First-principles data

r2SCAN run on Ag₄CuInSn₂ [#6], -1% biaxial strain in the (010) plane finished: volume = 19.3 Å³ per atom
PBE+D3(BJ) run on Se5S [C2] finished: volume = 24.1 Å³ per atom
SevenNet-0 (machine-learned potential) run on InLi₃O₂ [#67] (remark: doubtful: it relaxed to a cell whose proportions differ from the given one's by over 8%) finished: volume = 14.4 Å³ per atom
PBEsol run on calcite-type titanium(III) borate finished: volume = 9.2 Å³ per atom [experiment: volume = 9.42 Å³/atom (diffraction)]
PBEsol run on La₂Ni₂Ga₃Al [#38], +3% biaxial strain in the (010) plane finished: volume = 20.2 Å³ per atom
PBEsol run on TaNbCo₄ [#166], -3% uniaxial strain along [1-100] finished: volume = 12.0 Å³ per atom
PBEsol run on TiGe2O6 [C222] finished: volume = 17.7 Å³ per atom
PET-OMat-S (machine-learned potential) run on Al2AsSb [R3m] finished: volume = 26.8 Å³ per atom
PET-MAD-S 1.6 (machine-learned potential) run on MgHfHg₆ [#187], -2.25% uniaxial strain along [0001] finished: volume = 21.5 Å³ per atom
GFN1-xTB (tight binding) run on Al6P5As [P3m1] finished: volume = 21.5 Å³ per atom
PBEsol run on K₂LiMnF₆ [#225] finished: volume = 12.6 Å³ per atom
CHGNet 0.3.0 (machine-learned potential) run on Cu₂InGaSe₄ [#82], +1.5% biaxial strain in the (100) plane finished: volume = 24.1 Å³ per atom